First-principles data

| formula | space group | functional | result | measured |
|---|---|---|---|---|
| Ba1 Si4 Y1 | Pbam | r²SCAN | number of electrons in occupied 5p states per Ba atom 6.0; centre of gravity of the occupied Ba 5p states with respect to the Fermi energy -13.66 eV; number of electrons in occupied 4d states per Y atom 2.4; centre of gravity of the occupied Y 4d states with respect to the Fermi energy -2.45 eV; number of electrons in occupied 3p states per Si atom 3.0; centre of gravity of the occupied Si 3p states with respect to the Fermi energy -3.75 eV | - |
| Pb1 Se4 Sn1 Sr2 | P2/m | HSE | theoretical VBM–CBM gap 1.8 eV | - |
| Mg1 Pd1 Sc1 Zn1 | F-43m | r²SCAN | enthalpy of formation -0.6 eV/atom | - |
| Ce1 Na2 S4 U1 | P2/m | r²SCAN | energy above the convex hull 0.0 meV per atom; atomization energy per atom 4.85 eV/atom; ρ 4.68 g/cc; SOC-corrected formation energy -1.913 eV/atom | - |
| Rb2PrErTe4 | P2/m | r2SCAN+rVV10 | dNN(Er–Te) 3.08 Å; dNN(Pr–Te) 3.19 Å; dNN(Rb–Te) 3.58 Å | - |
| Cs2 F12 In3 Li1 | R-3m | HSE | theoretical minimum direct band gap 6.59 eV; theoretical fundamental gap including spin–orbit effects 6.55 eV | - |
| KSrPuBr6 | P-31c | HSE | theoretical minimum direct band gap 3.56 eV | - |
| H2 Mg1 O10 P2 V2 | P-1 | HSE | largest sphere-integrated V moment magnitude 1.56 μB | - |
| Al1 B2 Mg2 Rh5 | P4/mbm | r²SCAN | orbital-resolved DOS at EF for Rh 4d (eV⁻¹ per Rh atom) 0.30; orbital-resolved DOS at EF for Al 3p (eV⁻¹ per Al atom) 0.20; orbital-resolved DOS at EF for B 2p (eV⁻¹ per B atom) 0.16 | - |
| Hf1 Ru4 Y3 | P4/mmm | r²SCAN | unscreened plasma energy of the conduction electrons 5.90 eV; lowest principal unscreened plasma frequency 5.18 eV; lowest plasmon excitation energy 11.75 eV; localised surface plasmon Q factor (−ε1/ε2) for 633 nm light 0.05; total solar absorptance of an opaque surface 43 %; visible light transmittance of a 10 nm film 35 % | - |
| Cl5 K4 Na1 | R-3m | r2SCAN+rVV10 shifted to the HSE06 gap | photon energy hν at the 1 per micron onset of direct absorption 6.55 eV; theoretical absorption onset energy minus bandgap 0.04 eV; photon energy hν at the 10 per micron onset of direct absorption 7.28 eV; α_dir(589 nm) 0.00 per μm; photovoltaic efficiency limit of a 0.5 μm film from direct optical transitions 0.0 % | - |
| B1 O5 Sr3 | I4/mcm | r²SCAN | total magnetic moment per atom 0.1 μB per atom | - |
| Ba2 Sr7 | P-31m | r²SCAN | elastic stiffness C11 24.2 GPa; elastic stiffness C12 6.5 GPa; elastic stiffness C13 2.6 GPa; elastic stiffness C33 24.1 GPa; elastic stiffness C44 5.4 GPa; elastic stiffness C15 4.7 GPa | - |
| La2Cu4Ga3Ge | P-4m2 | r²SCAN | real relative permittivity (n² − k²) at 633 nm -5.8; imaginary dielectric function ε2(633 nm) 16 | - |
| Fe1 P1 Zr1 | P-62m | r²SCAN | number of electrons in occupied 4d states per Zr atom 3.3; centre of gravity of the occupied Zr 4d states with respect to the Fermi energy -3.26 eV; number of electrons in occupied 3d states per Fe atom 6.8; centre of gravity of the occupied Fe 3d states with respect to the Fermi energy -2.47 eV; number of electrons in occupied 3p states per P atom 3.8; centre of gravity of the occupied P 3p states with respect to the Fermi energy -5.02 eV | - |
| K2HgO2 | I4/mmm | r²SCAN | atomic volume 21 Å³ per atom | volume 21.47 Å³/atom (diffraction) |
| In1 Zn2 Zr3 | P4/mmm | r²SCAN | Zn-site Vzz -2.35 ×10²¹ V/m²; asymmetry parameter η of the Zn EFG tensor 0.00; size of the Zn NMR quadrupolar coupling CQ 6.92 MHz; maximum zinc nuclear quadrupole resonance (NQR) frequency 2.08 MHz; In-site Vzz -11.0 ×10²¹ V/m²; asymmetry parameter η of the In EFG tensor 0.00 | - |
| K2PrErSe4 | P2/m | r2SCAN+rVV10 | atomic volume 29 Å³ per atom | - |
| Ir1 Ni2 Ru1 | Cm | r²SCAN | L* 90; CIELAB red-green coordinate a* 0.00; color parameter b* 3; C*ab 3 | - |
| Ca2 Cu3 Zn4 | Fmmm | r²SCAN | worst-axis resistivity scaling figure of merit ρ0 × λ 13.5 ×10⁻¹⁶ Ω m² | - |
| LaTiPt2Zn | I-4m2 | r²SCAN | DOS at EF 0.93 per eV per atom | - |
| Ce2 Pa1 Rb2 Se6 | C2/m | r2SCAN+rVV10 | a-axis electron effective mass 20 m₀; effective mass of electrons along the crystallographic b axis 21 m₀ | - |
| Cu1 La6 Pd1 | I4/mmm | r²SCAN | B0 37 GPa | - |
| D019 Fe3Ga | P63/mmc | r²SCAN | atomic volume 12 Å³ per atom | Fe3Ga (Pm-3m): volume 12.67 Å³/atom (diffraction) |
| Ca3 Cr2 O18 Se6 | R-3c | HSE | theoretical VBM–CBM gap 4.5 eV | - |
| C11H17NO | C2 | r2SCAN+rVV10 | size of the N NMR quadrupolar coupling CQ 5.15 MHz; maximum nitrogen nuclear quadrupole resonance (NQR) frequency 3.89 MHz | - |
| Ir3 Mg2 Ta1 | Cmmm | r²SCAN | DOS at EF 0.17 per eV per atom | - |
| Mg1 Te2 Zn1 | R3m | r2SCAN + spin-orbit coupling | magnitude of the valence-band spin splitting 0.00 meV; spin splitting ΔCB 0.00 meV; SOC-induced spin-splitting parameter α (conduction band) 0.16 eV Å | - |
| As1 Na3 S3 | P2₁3 | HSE | theoretical VBM–CBM gap 3.4 eV | - |
| Eu1 Mg5 Sb4 | P-3m1 | r2SCAN+rVV10 | local magnetic moment on Eu 6.90 μB | - |
| Br2 Cd1 Cl2 In2 | C2/m | HSE | theoretical VBM–CBM gap 2.9 eV | - |
| K3 Mo1 O8 V2 | P-3m1 | r2SCAN+U | average K Bader charge 0.86 e; average V Bader charge 2.24 e; average Mo Bader charge 2.11 e; average O Bader charge -1.15 e | - |